1. PmCuSi (space group P63/mmc): r²SCAN average volume per atom 19.9 Å3/atom
2. Mg<sub>3</sub>Sn<sub>2</sub>P<sub>4</sub>Te (space group #1): r²SCAN net spin moment 0.00 μB per atom
3. La<sub>4</sub>Cu<sub>3</sub>RhO<sub>12</sub> (space group #2): r²SCAN site magnetic moment (max.) 0.77 μ_B, spontaneous magnetization 0.10 T, unsigned degree of spin polarisation at E<sub>F</sub> 99 %
4. NpVB4 (space group Pbam): r²SCAN calculated band gap 0.00 eV
5. Hf<sub>3</sub>Ru<sub>3</sub>SiP<sub>2</sub> (space group #189): GGA-PBE net spin moment 0.00 μB per atom
6. mercury(I) bromide (space group #139): r2SCAN+D4 average volume per atom 30.7 Å3/atom [experimental value: volume = 30.00 Å³/atom (diffraction)]
7. BaMgCo<sub>2</sub>O<sub>6</sub> (space group #2): r²SCAN site magnetic moment (max.) 0.78 μ_B, spontaneous magnetization 0.00 T, energy advantage of parallel spin alignment over the best alternative arrangement -8 meV per magnetic atom
8. NaAuHfF6 (space group P-6): r²SCAN formation energy -2.99 eV per atom
9. NaLa<sub>2</sub>MnS<sub>5</sub> (space group #140): r²SCAN ρ<sub>calc</sub> 3.95 g/cm^3, formation energy with respect to competing phases 129 meV per atom, cohesive energy per atom 4.78 eV per atom, density of states at the Fermi energy 0.46 per eV per atom
10. K<sub>3</sub>LiGeO<sub>4</sub> (space group #5): r²SCAN average volume per atom 16.6 Å3/atom
11. AgPbI<sub>3</sub> (space group #11): r2SCAN+rVV10 formation energy -0.54 eV per atom
12. MnGeIrO<sub>6</sub> (space group #113): r²SCAN formation energy -1.56 eV per atom
13. Ba<sub>3</sub>Au (space group #193): r²SCAN average volume per atom 54.6 Å3/atom
14. LaCuAu<sub>2</sub>Si (space group #107): r²SCAN modulus of elasticity in shear 28 GPa, elastic modulus (E) 78 GPa
15. NaSb<sub>3</sub>O<sub>8</sub> (space group #148): r²SCAN net spin moment 0.00 μB per atom
16. CaLu3N3 (space group Pm-3m), no spin: r²SCAN formation energy -1.39 eV per atom
17. Fe<sub>2</sub>OCl<sub>2</sub> (space group #70): PBE+U ρ<sub>calc</sub> 3.71 g/cm^3
18. BaMgHgAs<sub>2</sub> (space group #119): r²SCAN formation energy -0.83 eV per atom
19. VMnRh<sub>2</sub> (space group #225): GGA-PBE average volume per atom 13.9 Å3/atom
20. CoSBr (space group F-43m): HSE calculated band gap 2.15 eV
21. ordered inverse spinel Mg<sub>2</sub>VO<sub>4</sub> (space group #91): r2SCAN+U (remark: the magnetic order is undecided) net spin moment 0.14 μB per atom
22. hafnium(IV) fluoride (space group #62): GGA-PBE formation energy -3.69 eV per atom [experimental value: HfF4 (C2/c): formation enthalpy = -1930 kJ/mol, or -4.001 eV/atom (298 K, fluorine bomb calorimetry)]
23. CaMnF5 (space group C2/c): a study of an altermagnet's splitting in HSE06 (with r2SCAN+U+rVV10's k-mesh correction) HSE06-calculated average altermagnetic (AM) splitting of opposite-spin bands 0.005 eV
24. KCuBF6 (space group Ama2): the learned potential PET-MAD, at its own relaxed structure and not DFT's V<sub>0</sub> (MLIP-relaxed structure) 16.34 Å3/atom, MLFF-predicted E<sub>form</sub> after MLFF relaxation -2.656 eV per atom, energy relative to competing phases from a machine-learning potential at its own optimized geometries 92 meV per atom